DFT results

According to DFT-PBEsol, the (11-20) surface of Al5P2Sb3 (space group R3m) (6.2 Å film) has an electron affinity χ of 5.07 eV.
According to MS-B86bl, the (101̄0) surface of intermetallic Mg₃La₃Au₂In (space group P6̄2m, #189) (19.6 Å film) has a density of electronic states g(E) within roughly 0.2 eV on either side of the Fermi level of 0.793 states/eV per atom.
At the optB88-vdW level, the lanthanum iridium palladium arsenide LaIrPdAs₂ (space group P4/nmm, #129) shows a density of electronic states g(E) within roughly 0.4 eV on either side of the Fermi level of 0.460 states/eV per atom.
At the DFT-PBEsol level, the (110) surface of intermetallic IrNi₃CuAl₅ (space group P4mm, #99) (8.2 Å film) shows a surface energy per unit area of 1.74 J/m².
At the DFT-HSE06 level, a Co-on-Sn substitution (CoSn) in chalcopyrite-type zinc tin diphosphide (1 in 8) (remark: doubtful) shows a calculated maximum gap around the Fermi energy of 0.675 eV. In experiments on undoped ZnSnP2 (I-42d), the band gap is 1.68 eV.
At the HSE06+D3 level, a 2D slab of aluminum telluride Al₂Te₅ (space group C2/m, #12) (3 layers) shows a cleavage energy E_cl of 0.20 J/m².
At the TM level, Zn substituting for Fe in Heusler FeCo2Ge (space group Fm-3m) (1 in 8) (remark: doubtful: it includes the strain energy of another functional's geometry) shows an energy of substitution of -0.21 eV.
According to HISS, intermetallic Ta₁₁W (space group Cmmm, #65) has a density of electronic states g(E) within roughly 0.4 eV on either side of the Fermi level of 0.930 states/eV per atom.